Computed values

When NiB36N36 (C2/m) is calculated with vdW-DF-cx, the average volume per atom is 9 A^3/atom.
When RbTaTeO6 (Imma) is calculated with QSGW, the smallest direct gap from quasiparticle self-consistent GW is 6.32 eV.
When IrTe2 (C2) is measured, the volume is 23.77 Å³/atom (100 K, diffraction). We ran r²SCAN+rVV10 on trigonal iridium ditelluride and found that its average volume per atom is 24 A^3/atom.
We ran r2SCAN on Cu7S4 (P-43m) and found that its E_form is -0.2 eV per atom.